First-principles data

Task: estimate the DFT-HSE06 result for PbFCl-type BaFI.
Answer: V/N 30 Å3/atom
Experimentally, it has a volume of 28.74 Å³/atom (diffraction).

Q: What does r2SCAN+D4 give for rhombohedral Al4Rh3 in R-3m, no. 166?
A: The net magnetic moment μ is 0.0 μB/atom.